How well do first-principles methods describe K7NbAs4 (Pmn21)?

### Volume
| source | value | notes |
|---|---|---|
| r²SCAN+rVV10 | 31.66 Å³/atom | calculated |
| lab | 32.32 Å³/atom | diffraction |

### Band gap
| source | value | notes |
|---|---|---|
| r²SCAN+rVV10 | 1.58 eV | calculated |
| HSE06 hybrid DFT | 1.91 eV | calculated |
| lab | 1.8 eV | - |